Calculated properties

ordered Cd0.25Zn0.75Se0.75Te0.25 (space group Pmm2, #25), +1.8% shear strain between [010] and [100] by DFT-PBE -> calculated direct band gap 0.685 eV
monoclinic ZrO2 (space group P2_1/c, #14) by HSE06@PBE -> calculated direct band gap 5.631 eV [experiment: smallest direct gap = 5.3 eV (monoclinic, electron energy loss spectroscopy)]
Ta2NbCrV2C4 (space group Pm, #6) by DFT-PBE -> magnetization M 0.03 μ_B/atom
ordered Mg0.5Zn0.5O (space group Pmc2_1, #26), -1.6% uniaxial strain along [100] by PET-MAD-S 1.6 (machine-learned potential) -> volume per atom 11.7 Å³/atom
InGa2Al3As6 (space group Cm) by B3LYP -> calculated band gap 2.01 eV
hafnium niobium titanium silicide (HfNbTi2Si4) (space group Pmmm, #47) by DFT (r2SCAN) -> volume per atom 15.6 Å³/atom
SnGe7 (space group Amm2) by DFT-PBE -> min. optical phonon freq. at Γ (imag. as negative) 44.96 1/cm
SnHfS2Se2 (space group P3m1, #156) by r2SCAN+rVV10 -> calculated band gap 0.94 eV
MoRu3 (space group Pm-3m) by DFT-PBE -> second-order elastic constant C44 219.6 GPa, VRH Poisson's ratio 0.273, vL (polycrystal) 6.669 km/s, transverse sound velocity vt of the polycrystalline aggregate 3.728 km/s, Debye temperature derived from elastic moduli 508.6 K
Sn4SSeTe2 (space group C2/m) by DFT (LDA) -> formation energy -0.36 eV per atom
intermetallic SrCo2 (space group Fd-3m, #227) by DFT-PBEsol -> near-Fermi-level density of states (DOS, window half-width ≈ 0.2 eV) 1.544 states/eV per atom, electron spin polarization in an energy window around EF -69.27 %, G_VRH 15.77 GPa, Young's modulus (Voigt–Reuss–Hill average) 44.43 GPa, second-order elastic constant C11 96.94 GPa, second-order elastic constant C12 72.95 GPa
alpha-NaOH (space group Cmcm), +1.8% shear strain between [100] and [010] by DFT-PBE -> average nearest-neighbour interatomic distance 1.426 Å, shortest O nearest-neighbour distance 0.973 Å, longest O bond length in the first coordination shell 0.973 Å